formula  symmetry  case  method  remark  result  lab value
IrO2  P42/mnm  -2.4% biaxial strain in the (001) plane  PBE  -  electronic density of states near the Fermi level (within about 0.2 eV) 0.465 states/eV per atom; total energy per atom referenced to zero strain 18.44 meV per atom; mean in-plane stress σ∥ (positive = tensile) -12.00 GPa  -
hexagonal Zr2RuB  P6_3/mmc, hexagonal  -  PBEsol  -  electronic density of states near the Fermi level (within about 0.2 eV) 0.853 states/eV per atom; modulus of rigidity (Hill average) 45.46 GPa; VRH Young's modulus 124.7 GPa; C11 185.1 GPa; C12 137.2 GPa; C13 138.3 GPa  -
CrB-type calcium monosilicide  -  -  WC  -  electronic density of states near the Fermi level (within about 0.2 eV) 0.459 states/eV per atom; intraband plasma frequency ωp (isotropic average) 3.051 eV; direction-averaged resistivity scaling figure of merit (ρ0λ) 24.09 10⁻¹⁶ Ω m²  -
tetragonal Pt5AlP  P4/mmm, tetragonal  on the lattice of Pt5InP  r2SCAN  -  electronic density of states near the Fermi level (within about 0.2 eV) 0.162 states/eV per atom  -
cubic Al (aluminum)  Fm-3m, cubic  -  PBE  -  electronic density of states near the Fermi level (within about 0.2 eV) 0.388 states/eV per atom; average vF 14.99 10⁵ m/s; modulus of rigidity (Hill average) 32.40 GPa; VRH Young's modulus 85.45 GPa; C11 115.3 GPa; C12 60.24 GPa  shear modulus = 26 GPa (fcc), Young's modulus = 69 GPa (293 K), C11 = 107 GPa (face-centred cubic, literature experiment), C12 = 61.3 GPa (cubic, single crystal, 298 K)
breithauptite (nickel antimonide)  -  -  r2SCAN  -  electronic density of states near the Fermi level (within about 0.2 eV) 0.456 states/eV per atom; average vF 6.581 10⁵ m/s; intraband plasma frequency ωp (isotropic average) 6.473 eV; free-carrier plasma energy in the ab plane 6.614 eV; c-axis Drude plasma frequency 6.183 eV; direction-averaged resistivity scaling figure of merit (ρ0λ) 10.00 10⁻¹⁶ Ω m²  -
TaNb2N3  P-6m2  -  PBEsol  -  electronic density of states near the Fermi level (within about 0.2 eV) 0.094 states/eV per atom  -
tetragonal Ru2GeTi  P4/mmm, tetragonal  -  r2SCAN  doubtful  electronic density of states near the Fermi level (within about 0.2 eV) 0.244 states/eV per atom  -
rock-salt TiN  Fm-3m  -  LDA  -  electronic density of states near the Fermi level (within about 0.2 eV) 0.391 states/eV per atom; average vF 7.482 10⁵ m/s; modulus of rigidity (Hill average) 213.2 GPa; VRH Young's modulus 523.7 GPa; C11 693.1 GPa; C12 134.8 GPa  shear modulus = 192 GPa (cubic), Young's modulus = 340 GPa, C11 = 625 GPa (cubic), C12 = 165 GPa (cubic)
hexagonal close-packed zinc  -  +4.5% biaxial strain in the (11-20) plane, other dimensions held  PW91  -  electronic density of states near the Fermi level (within about 0.2 eV) 0.234 states/eV per atom; average vF 13.10 10⁵ m/s; intraband plasma frequency ωp (isotropic average) 9.027 eV; direction-averaged resistivity scaling figure of merit (ρ0λ) 9.000 10⁻¹⁶ Ω m²  unstrained Zn (P63/mmc): plasma energy = 10 eV
tetragonal TiMo3  P4/mmm, tetragonal  -  PBE  -  electronic density of states near the Fermi level (within about 0.2 eV) 0.684 states/eV per atom; average vF 5.913 10⁵ m/s  -
hexagonal NbP (niobium phosphide)  P-6m2, hexagonal  -  vdW-DF-C09  -  electronic density of states near the Fermi level (within about 0.2 eV) 0.266 states/eV per atom; average vF 3.141 10⁵ m/s  -
cubic CdO (cadmium oxide)  Fm-3m, cubic  at 8 GPa  PBE  doubtful  electronic density of states near the Fermi level (within about 0.2 eV) 0.037 states/eV per atom  -
trigonal Pt2Al3  P-3m1, trigonal  +3% biaxial strain in the (0001) plane, other dimensions held  vdW-DF-C09  -  electronic density of states near the Fermi level (within about 0.2 eV) 0.189 states/eV per atom; total energy per atom referenced to zero strain 30.83 meV per atom; mean in-plane stress σ∥ (positive = tensile) 9.388 GPa  -
hexagonal Zr2TaHfN4  P-6m2, hexagonal  on the lattice of Zr2TaNbN4  PBEsol  -  electronic density of states near the Fermi level (within about 0.2 eV) 0.361 states/eV per atom  -
Cr3Si-type V3Pt  -  -  LAK  -  electronic density of states near the Fermi level (within about 0.2 eV) 1.230 states/eV per atom  -
bcc niobium  -  -1% uniaxial strain along [110]  LDA  -  electronic density of states near the Fermi level (within about 0.2 eV) 1.536 states/eV per atom; average vF 5.543 10⁵ m/s  -
D022 niobium trialuminide  -  -  revPBE  -  electronic density of states near the Fermi level (within about 0.2 eV) 0.130 states/eV per atom  -
tetragonal AgTi3  I4/mmm, tetragonal  on the lattice of AgAl3  PBE  -  electronic density of states near the Fermi level (within about 0.2 eV) 1.571 states/eV per atom; average vF 1.754 10⁵ m/s  -
W2NiB2  Immm  -  PBEsol  -  electronic density of states near the Fermi level (within about 0.2 eV) 0.306 states/eV per atom; intraband plasma frequency ωp (isotropic average) 3.476 eV; direction-averaged resistivity scaling figure of merit (ρ0λ) 16.92 10⁻¹⁶ Ω m²  -
face-centered cubic gold  -  +2% biaxial strain in the (001) plane  PBE  -  electronic density of states near the Fermi level (within about 0.2 eV) 0.283 states/eV per atom; average vF 13.71 10⁵ m/s; intraband plasma frequency ωp (isotropic average) 8.783 eV; free-carrier plasma energy in the ab plane 8.792 eV; c-axis Drude plasma frequency 8.765 eV; direction-averaged resistivity scaling figure of merit (ρ0λ) 8.809 10⁻¹⁶ Ω m²  unstrained Au (Fm-3m): plasma energy = 8.83 eV (optical constants), plasma energy = 8.89 eV (Drude fit to optical data), plasma energy = 9.1 eV (Drude plasma energy)
cubic Pt7Sb  Fm-3m, cubic  -  vdW-DF2  -  electronic density of states near the Fermi level (within about 0.2 eV) 1.307 states/eV per atom  -
C54 niobium disilicide  -  -  r2SCAN  -  electronic density of states near the Fermi level (within about 0.2 eV) 0.268 states/eV per atom; intraband plasma frequency ωp (isotropic average) 3.692 eV; direction-averaged resistivity scaling figure of merit (ρ0λ) 21.16 10⁻¹⁶ Ω m²  NbSi2 (P6222): plasma energy = 2.3 eV (Drude fit to optical constants)
Ni2Si  I4/mmm  on the lattice of Pt2Si  PBEsol  -  electronic density of states near the Fermi level (within about 0.2 eV) 0.659 states/eV per atom; average vF 4.699 10⁵ m/s; largest local spin magnetic moment μ_spin 0.000 μB; intraband plasma frequency ωp (isotropic average) 5.701 eV; free-carrier plasma energy in the ab plane 4.883 eV; c-axis Drude plasma frequency 7.057 eV  unstrained Ni2Si (Pnma): plasma energy = 2.4 eV (optical)